Measurements on ScNbO4 (P2/c) find an optical gap of 4.8 eV (from a fit with excitons, not a Tauc plot, at room temperature, by diffuse reflectance, on a powder). When lithium incorporated on the niobium sublattice (Li_Nb) in wolframite-type scandium niobate (P2/c) (1 in 4) is calculated with M05-2X, the calculated largest energy gap near the Fermi level is 5.470 eV, the calculated energy of the lowest unoccupied state relative to the highest occupied state is 5.470 eV, the total magnetic moment per cell is 4 μ_B and the largest local spin magnetic moment μ_spin is 0.731 μ_B.

We ran HISS on cobalt incorporated on the scandium sublattice (Co_Sc) in scandium aluminate perovskite (1 in 8) (remark: doubtful) and found that its calculated largest energy gap near the Fermi level is 3.685 eV.

We ran EV93 on Cs2H6LiMn (P-3) and found that its calculated largest energy gap near the Fermi level is 1.078 eV and its calculated energy of the lowest unoccupied state relative to the highest occupied state is 0.631 eV.

We ran RS-DDH on Pb3Ti2SnO9 (Pmm2) (remark: doubtful: the step to a band edge, which was taken from another method's bands, may not hold here) and found that its calculated largest energy gap near the Fermi level is 3.629 eV and its calculated energy of the lowest unoccupied state relative to the highest occupied state is 3.629 eV.

When Zr substituting for Y in YGe2TaO8 (I-4m2) (1 in 4) is calculated with B3PW91, the calculated largest energy gap near the Fermi level is 5.199 eV and the calculated energy of the lowest unoccupied state relative to the highest occupied state is 0.000 eV.

When CdSe2Sn (P-1) is calculated with GAM, the calculated largest energy gap near the Fermi level is 0.515 eV and the calculated energy of the lowest unoccupied state relative to the highest occupied state is 0.515 eV.

In the lab, Al0.75Ga0.25N (alloy, wurtzite, P63mc) shows a band gap of 5.25 eV (film, 300 K, deep-UV photoluminescence). When Al3GaN4 (P2_1) is calculated with HSE06, the calculated largest energy gap near the Fermi level is 4.989 eV and the calculated energy of the lowest unoccupied state relative to the highest occupied state is 4.989 eV.

We ran HSE06 on a neutral sulfur monovacancy (V_S) in BaHfS3 (barium hafnium sulfide) (R-3c) (30-atom cell) (remark: doubtful: the moment doesn't fit the electron count, so bands are partly filled on this k-mesh) and found that its calculated largest energy gap near the Fermi level is 1.840 eV, its calculated energy of the lowest unoccupied state relative to the highest occupied state is 0.000 eV, its total magnetic moment per cell is 1 μ_B and its largest local spin magnetic moment μ_spin is 0.169 μ_B.

When aluminum incorporated on the boron sublattice (Al_B) (site 2 of 2) in β-B4FeO7 (1 in 16) is calculated with HSE06 (remark: doubtful), the calculated largest energy gap near the Fermi level is 3.820 eV.

We ran HSE06 on nitrogen incorporated on the oxygen sublattice (N_O) (2-fold site) in CsFeO8S2 (P-3) (12.5% N) (remark: not the ground state) and found that its calculated largest energy gap near the Fermi level is 2.402 eV, its calculated energy of the lowest unoccupied state relative to the highest occupied state is 2.255 eV, its total magnetic moment per cell is 4 μ_B and its largest local spin magnetic moment μ_spin is 4.075 μ_B.

Measurements on undoped Zn2SiO4 (willemite, R-3) find a band gap of 5.4 eV. When gold incorporated on the zinc sublattice (Au_Zn) (site 1 of 2) in willemite (zinc silicate) (1 in 12) is calculated with PBEsol, the calculated largest energy gap near the Fermi level is 1.873 eV and the calculated energy of the lowest unoccupied state relative to the highest occupied state is 0.223 eV.

We ran DD-RSH-CAM on a neutral chlorine monovacancy (V_Cl) in cubic perovskite rubidium magnesium chloride (40-atom cell) and found that its calculated largest energy gap near the Fermi level is 4.867 eV, its calculated energy of the lowest unoccupied state relative to the highest occupied state is 2.228 eV, its total magnetic moment per cell is 1 μ_B and its largest local spin magnetic moment μ_spin is 0.062 μ_B.